DFT results

Task: estimate the LDA result for the (010) surface of monoclinic NiPdSi2 [P2_1/m] (thickness t = 6.7 Å).
Answer: ⟨d_NN⟩ 2.251 Å, film thickness measured between the outermost atomic centers 4.918 Å and minimum atomic pair distance r_min 2.179 Å

Task: estimate the SevenNet-l3i5 (machine-learned potential) result for a neutral F interstitial in spinel ZnIn2O4 [Fd-3m] (28-atom cell, from the pure elements).
Answer: defect formation enthalpy ΔH_f 0.25 eV

Task: estimate the r2SCAN result for the (100) surface of NbCrC [P4/nmm] (4.6 Å film) (remark: doubtful).
Answer: computed bandgap energy 0.00 eV

Q: What does PBEsol give for tetragonal hafnium titanate [I-4m2]?
A: The lattice constant a is 3.894 Å, the c lattice constant is 10.05 Å, the mass density is 6.327 g/cm3, the ⟨d_NN⟩ is 1.981 Å and the minimum atomic pair distance r_min is 1.967 Å.
Experiment gives HfTiO4 (Pbcn) a density of 7.21 g/cm³.

Task: estimate the PBE+D3 result for a phosphorus-for-carbon substitution (P_C) (site 4 of 6) in monoclinic SnSi5C6 [Cm] (1 in every 12 substituted).
Answer: ΔE_sub 2.47 eV

Task: estimate the PBE result for the (010) surface of orthorhombic Zn2MgO3 [Cmc2_1] (thickness t = 17.0 Å).
Answer: E_surf 0.88 J/m2

Task: estimate the vdW-DF-cx result for the (100) surface of orthorhombic SnGeO4 [Cmmm] (thickness t = 6.5 Å) (remark: doubtful: it includes the strain energy of another functional's geometry).
Answer: E_surf 1.14 J/m2

Task: estimate the PBEsol result for C38-type manganese aluminum germanide.
Answer: lattice constant a 3.849 Å and c lattice constant 5.824 Å
When MnAlGe (P4/nmm) is measured, a = 3.914 Å.

Q: What does PBE give for the (110) surface of chalcopyrite AGS [I-42d] (thickness t = 6.1 Å)?
A: The electron affinity is 4.12 eV.

Q: What does PBE+D3(BJ) give for rock-salt indium(II) selenide [Fm-3m]?
A: The N(E) within ~0.4 eV of E_F is 0.432 states/eV per atom.

Task: estimate the PBE result for the (110) surface of AgInTe2 [I-42d] (9.1 Å film).
Answer: IP 5.19 eV

Q: What does LDA give for the (010) surface of orthorhombic GaInN2 [Pmc2_1] (thickness t = 17.7 Å)?
A: The computed E_g (direct) is 0.409 eV.
As measured, In0.5Ga0.5N (alloy, wurtzite, P63mc) has a band gap of 1.75 eV (film, 295 K, optical absorption).

Q: What does PBE give for the (110) surface of cubic PtMnAs [F-43m] (thickness t = 8.4 Å)?
A: The N(E) within ~0.2 eV of E_F is 0.380 states/eV per atom, the spin polarization ratio near the Fermi energy is 58.82 % and the maximum site-projected spin moment is 3.905 μB.

Q: What does PET-OMAD-S (machine-learned potential) give for the (001) surface of orthorhombic BiZn [Pbca] (thickness t = 8.3 Å)?
A: The E_surf is 0.16 J/m2.

Task: estimate the PBEsol result for neutral copper on the zinc site (Cu_Zn) in cubic ZnCuBe4 [F-43m] (48-atom cell, chemical potentials of the pure elements) (remark: doubtful: it includes the strain energy of another functional's geometry).
Answer: defect formation enthalpy ΔH_f -0.44 eV

Q: What does optB86b-vdW give for a neutral hafnium-site vacancy (V_Hf) (site 1 of 2) in orthorhombic ZrHf3O8 [Amm2] (supercell of 24 atoms)?
A: The total magnetic moment per cell is 2.078 μB and the maximum site-projected spin moment is 0.590 μB.